First-principles data

LDA gives PdAu4Cu3Sn4 in C2/m (+1.6% uniaxial strain along [010]) a volume of 17.5 Å³ per atom.

PET-OMat-S (machine-learned potential) gives α-quartz silicon dioxide ((112̄0) biaxial strain, ε = +2%) a volume of 13.8 Å³ per atom. Measurements on unstrained SiO2 (P3121) find a volume of 12.56 Å³/atom (diffraction).

r2SCAN+rVV10 gives chalcopyrite AIS ((110) biaxial strain, ε = -2%) a hole mass (harmonic mean over directions) of 0.359 m_e.

r²SCAN predicts that Cu₂In₂S₃Se in C2 (uniaxial strain ∥ [010]: +1%) has an energy relative to the unstrained cell of 0.298 meV/atom and a uniaxial stress, positive in tension of 0.441 GPa.

LDA gives alpha-ferric phosphate (remark: not the ground state; doubtful) a hole mass (harmonic mean over directions) of 3.649 m_e.

GLLB-SC gives cotunnite-type lead(II) fluoride a computed smallest direct gap of 7.184 eV. In experiments on PbF2 (Fm-3m), the band gap is 5.84 eV (298 K, reflectance).

PBEsol gives CoPdPt₂Ge₂Si₂ in I4mm ((001) biaxial strain, ε = +0.5%) a volume of 14.2 Å³ per atom.

PBEsol predicts that Ta3VO10 in Pm (-1.5% biaxial strain in the (100) plane) has a lattice constant a of 3.928 Å, a lattice constant b of 3.727 Å, a lattice constant c of 12.50 Å, a density of 6.841 g/cm³, a mean distance to the nearest neighbour of 1.823 Å and a shortest distance from Ta to its first shell of neighbours of 1.821 Å.

LDA predicts that aluminum antimonide in Cmcm has a density of states within about 0.2 eV of the Fermi level of 0.423 states/eV per atom and a mean Fermi velocity of 7.188 10⁵ m/s.

LDA gives SnSe2 in Fd-3m (on the lattice of SnS2) a mean distance to the nearest neighbour of 2.655 Å and a mean distance from the Se site to its 3 nearest neighbours of 2.655 Å.

PBEsol predicts that W₄Mo₂Ir₃Ag₃ in Pm ((001) biaxial strain, ε = -1%) has a computed band gap of 0.00 eV.

r²SCAN predicts that PtBi2 in P31m (-4.5% biaxial strain in the (0001) plane) has a volume of 26.0 Å³ per atom. In experiments on unstrained PtBi2 (Pa-3), the volume is 25.09 Å³/atom (diffraction).

PBEsol predicts that AgLiCl₂ in R3̄m (uniaxial strain ∥ [0001]: -1%) has a mean transverse strain of 0.422 %.

LAK predicts that ordered Sn₀.₂₅Ge₀.₆₂₅Si₀.₁₂₅ in P3m1 (uniaxial strain ∥ [0001]: +1.5%) has a volume of 27.2 Å³ per atom.

optB86b-vdW gives Ru₂Ni in P4/nmm a formation energy of 0.11 eV per atom.

r²SCAN predicts that rutile-type zirconium dioxide ((100) biaxial strain, ε = +1.2%) has a volume of 13.0 Å³ per atom. In experiments on unstrained ZrO2 (P21/c), the volume is 11.73 Å³/atom (298 K, diffraction).